Simulation summary

compound, symmetry, case, method, remark, result, measured
C7H8P4Te, P21, -, LDA, -, hole mass (harmonic mean over directions) 0.673 m_e, -
rhodium palladium nickel germanide RhPdNi2Ge2, P4mm, -, r²SCAN, -, energy of formation -0.45 eV/atom, -
intermetallic YCu4Al2, I4/mmm, -, GAM, -, density of states within about 0.2 eV of the Fermi level 0.375 states/eV per atom, -
C4H8N10O8, P-1, under biaxial strain of -1.6% in the (010) plane, LDA, doubtful, hole mass (harmonic mean over directions) 5.664 m_e, -
Cr3Al2Ga2, Cmmm, -, PET-OMat-S (machine-learned potential), -, volume 14.3 Å³/atom, -
TiPdNiAl, P-6m2, +2% biaxial strain in the (10-10) plane, GGA-PBEsol, -, volume 14.6 Å³/atom, -
Ba4SnGeBi4, Cm, under biaxial strain of +1.2% in the (010) plane, optPBE-vdW, -, volume 39.8 Å³/atom, -
BaMn2As2O, P4/mmm, spins parallel, GGA-PBEsol, doubtful, lattice constant c 6.486 Å, -
magnesium indium tin oxide MgIn2SnO6, P-3m1, -, evGW0@r2SCAN, -, onset of strong absorption (10 per μm) 3.579 eV; reflectance at 589 nm 12.17 %; refractive index at 589 nm 2.056; extinction coefficient at 589 nm 0.155; refractive index at 193 nm 1.956; extinction coefficient at 193 nm 0.536, -
B6P3AsSb2, P3m1, -, GGA-PBEsol, -, energy of formation 0.04 eV/atom, -
intermetallic Cr3Fe, Pm-3n, -, HSE06, doubtful, Poisson's ratio (Hill average) 0.314; longitudinal speed of sound in a polycrystal 7.539 km/s; transverse speed of sound in a polycrystal 3.926 km/s; elastic Debye temperature 592.0 K, -
HfTi7B4N4, Cm, -, OFR2, doubtful: it includes the strain energy of another functional's geometry, energy of formation -1.45 eV/atom, -
Li2Lu2Pd2SnSi, R3m, -, GGA-PBEsol, -, calculated smallest direct gap 0.983 eV, -
Ca2Co2SiN, Immm, under biaxial strain of -1.5% in the (010) plane, r²SCAN, -, longest distance from Si to its first shell of neighbours 2.239 Å; strain normal to the (010) plane 0.702 %, -
Cu2CdGeTe4, I-42m, under biaxial strain of -1.2% in the (001) plane, B3LYP, -, calculated smallest direct gap 0.934 eV, -
double perovskite Sr2CoNbO6, Fm-3m, -, r²SCAN, -, volume 11.7 Å³/atom, -
LaAl2Si2, P-3m1, -, HSE06, -, calculated band gap 0.00 eV, -
NaLiRaSnTe4, I-4, -, PET-MAD-S 1.6 (machine-learned potential), -, energy of formation -1.03 eV/atom, -
CsIF, I4/mmm, -, LDA, -, calculated band gap 1.68 eV, -
C4S6, P21/c, -1% biaxial strain in the (010) plane, HSE06+D3, -, calculated band gap 2.54 eV, -
NaVS2, R3m, -1% uniaxial strain along [11-20], GGA-PBEsol, not the ground state, volume 17.7 Å³/atom, unstrained NaVS2 (R3m): volume = 16.98 Å³/atom (diffraction)
aluminum iron oxide AlFeO3, R3c, -, r²SCAN, not the ground state, net moment 1.00 μB/atom, "AlFeO3 (orthorhombic, Pna21): saturation moment per atom = 0.08 μB (powder, approximate, spontaneous magnetization per Fe)"
RbK4CuAs2, R-3m, -, r²SCAN, -, energy of formation -0.46 eV/atom, -
intermetallic Pt2ZnIn2, P-3m1, under 8 GPa pressure, r²SCAN, -, lattice constant a 4.300 Å; lattice constant c 5.504 Å; density 12.91 g/cm³; mean distance to the nearest neighbour 2.658 Å; mean distance from the In site to its 5 nearest neighbours 2.730 Å, -
KP3O8, C2/m, -, GGA-PBEsol, -, volume 12.4 Å³/atom, -
intermetallic MgCoIrSn, F-43m, under biaxial strain of +1.5% in the (110) plane, GGA-PBEsol, -, net moment 0.09 μB/atom, -
Ti2Al5, R-3m, -, EAM (force field), -, bulk modulus 70 GPa, -
lithium calcium yttrium sulfide Li2CaY3S6, C2/m, -, r2SCAN-L, -, volume 20.7 Å³/atom, -
beryllium oxide BeO, P42/mnm, -, GGA-PBEsol, -, hole mass (harmonic mean over directions) 1.195 m_e, -
strontium copper selenide SrCuSe2, P4/mmm, -, HSE06, -, calculated band gap 0.00 eV, -
Na2BaSiSe4, I-42m, -, GGA-PBEsol, -, energy of formation -1.16 eV/atom, -
Pt3AuZn4, P4/mmm, +0.5% uniaxial strain along [100], MACE-MPA-0 (machine-learned potential), -, "energy relative to the unstrained cell 0.156 meV/atom; uniaxial stress, positive in tension 0.667 GPa", -